{"compound": "CsAgHfF6", "space_group": "P312", "method": "LDA", "mean atomic volume [Å^3/atom]": 20}
{"compound": "PdSiS4", "space_group": "P-1", "method": "HSE06+D3(BJ)", "mean atomic volume [Å^3/atom]": 17}
{"compound": "ZrAgAl", "space_group": "#187", "system": "ε_[0001] = +1.5%, uniaxial", "method": "LAK", "mean atomic volume [Å^3/atom]": 20}
{"compound": "TlAlPAs", "space_group": "#9", "method": "PBEsol", "mean atomic volume [Å^3/atom]": 25}
{"compound": "Lu2Zr2Ag", "space_group": "#139", "method": "r2SCAN", "mean atomic volume [Å^3/atom]": 24}
{"compound": "8H-zinc monosulfide", "space_group": "#186", "system": "biaxially strained by -0.8% in the (11-20) plane", "method": "vdW-DF-C09", "mean atomic volume [Å^3/atom]": 20, "experimental value": "unstrained ZnS (8-layer polytype, P63mc): volume = 19.71 Å³/atom (diffraction)"}
{"compound": "In4AlP5", "space_group": "#44", "method": "BEEF-vdW", "mean atomic volume [Å^3/atom]": 25}
{"compound": "Cd5PbSe6", "space_group": "C2/m", "method": "PET-OMAD-S (machine-learned potential)", "mean atomic volume [Å^3/atom]": 23}
{"compound": "MgZn3Se2Te2", "space_group": "P3m1", "system": "at 6 GPa", "method": "MS2", "mean atomic volume [Å^3/atom]": 24}
{"compound": "NbMo2RuN4", "space_group": "P3m1", "method": "SOGGA", "mean atomic volume [Å^3/atom]": 10}
{"compound": "CsIrS2", "space_group": "#160", "method": "PET-OMat-S (machine-learned potential)", "mean atomic volume [Å^3/atom]": 23}
{"compound": "CuGaTe2", "space_group": "P-4m2", "method": "B3PW91", "mean atomic volume [Å^3/atom]": 28}
{"compound": "N", "space_group": "P63/mmc", "system": "+4.5% uniaxial strain along [11-20]", "method": "r2SCAN+D3(BJ)", "remark": "doubtful: two programs disagree under rev-vdW-DF2", "mean atomic volume [Å^3/atom]": 20}
{"compound": "Au3TaSSe3", "space_group": "R3m", "method": "PBEsol", "mean atomic volume [Å^3/atom]": 27}
{"compound": "Ti2PtAgAl2", "space_group": "#187", "method": "EAM (force field)", "mean atomic volume [Å^3/atom]": 17}
{"compound": "InAg6Al", "space_group": "#123", "method": "PBEsol", "mean atomic volume [Å^3/atom]": 17}
{"compound": "Y2Ge", "space_group": "#166", "method": "HSE06", "mean atomic volume [Å^3/atom]": 31}
{"compound": "AlSI", "space_group": "#12", "method": "r2SCAN+D3(BJ)", "mean atomic volume [Å^3/atom]": 30}
{"compound": "YFe2Ga2C", "space_group": "#123", "method": "HSE06", "mean atomic volume [Å^3/atom]": 13}
{"compound": "CaMg2Cd3", "space_group": "P4/mmm", "method": "HSE06", "mean atomic volume [Å^3/atom]": 24}
{"compound": "Ni2AuGa", "space_group": "P4/mmm", "system": "-2.4% biaxial strain in the (001) plane", "method": "WC", "mean atomic volume [Å^3/atom]": 13}
{"compound": "In6N3PAs2", "space_group": "#157", "system": "under 2 GPa", "method": "PET-MAD-S 1.6 (machine-learned potential)", "mean atomic volume [Å^3/atom]": 21}
{"compound": "SnO (tin(II) oxide)", "space_group": "#31", "system": "biaxially strained by +2% in the (001) plane", "method": "rVV10", "mean atomic volume [Å^3/atom]": 20, "experimental value": "unstrained SnO (P4/nmm): volume = 17.48 Å³/atom (diffraction)"}
{"compound": "SrMoF6", "space_group": "#148", "method": "r2SCAN", "mean atomic volume [Å^3/atom]": 21}
{"compound": "In2C3N6", "space_group": "#12", "method": "r2SCAN", "mean atomic volume [Å^3/atom]": 12}
{"compound": "BaCl2", "space_group": "P-62m", "method": "PBEsol", "mean atomic volume [Å^3/atom]": 28, "experimental value": "BaCl2 (Fm-3m): volume = 32.95 Å³/atom (diffraction)"}
{"compound": "SiWCN", "space_group": "#156", "method": "PET-OMat-S (machine-learned potential)", "mean atomic volume [Å^3/atom]": 11}
{"compound": "CuPt-ordered GaAlAs2", "space_group": "R3m", "method": "PBEsol", "mean atomic volume [Å^3/atom]": 23}
{"compound": "SrMg2P2", "space_group": "#164", "method": "HSE06", "mean atomic volume [Å^3/atom]": 23}
{"compound": "YZrIr2Al", "space_group": "#22", "method": "HISS", "mean atomic volume [Å^3/atom]": 20}
{"compound": "Mg2CdZnSe4", "space_group": "#115", "system": "biaxially strained by -2% in the (110) plane", "method": "r2SCAN", "mean atomic volume [Å^3/atom]": 26}
{"compound": "Cd3Mg3S2Se4", "space_group": "#156", "method": "r2SCAN", "mean atomic volume [Å^3/atom]": 26}